LDA gives rhombohedral RuPt2NiSi2 (space group R-3m, no. 166) (at 20 GPa) a volume of 12.2 Å³/atom.

PW91 predicts that indium mononitride (InN) (-1% biaxial strain in the (11-20) plane) has a volume of 16.3 Å³/atom. Measurements on unstrained InN (P63mc) find a volume of 15.39 Å³/atom (diffraction).

GFN1-xTB (tight binding) predicts that hexagonal ordered W0.5Mo0.5SSe (space group P-6m2, no. 187) (+0.5% uniaxial strain along [1-100]) (remark: doubtful: it relaxed to a cell whose proportions differ from the given one's by over 8%) has a volume of 18.2 Å³/atom.

PBEsol gives trigonal AgIn (space group P3m1, no. 156) a volume of 20.4 Å³/atom.

PET-OMat-S (machine-learned potential) gives rhombohedral AlBN2 (space group R3m, no. 160) a volume of 8.3 Å³/atom.

PBE gives trigonal tellurium (space group P3121, no. 152) (+2.4% uniaxial strain along [1-100]) a volume of 35.5 Å³/atom. Experiment gives unstrained Te (P3121) a volume of 33.99 Å³/atom (diffraction).

PBE gives monoclinic MgZn2O3 (space group Cm, no. 8) (-2% biaxial strain in the (001) plane) a volume of 12.1 Å³/atom.

SevenNet-l3i5+D3(BJ) (machine-learned potential) gives tetragonal Ba2SnTiO6 (space group P4/mmm, no. 123) (started as P4/mmm) a volume of 13.6 Å³/atom.

PET-OMAD-S (machine-learned potential) predicts that monoclinic AgCuAl3 (space group Cm, no. 8) (+1.6% uniaxial strain along [100]) has a volume of 15.1 Å³/atom.

PBEsol gives TiCr3Al2C2 (space group P3m1) a volume of 11.4 Å³/atom.

PBE predicts that hexagonal Mn3Ni3SbP2 (space group P-6, no. 174) has a volume of 12.7 Å³/atom.

PBE gives tetragonal ordered Na0.5Li0.5BO2 (space group I-4, no. 82) (I-4 order with 33% unlike pairs) a volume of 8.1 Å³/atom.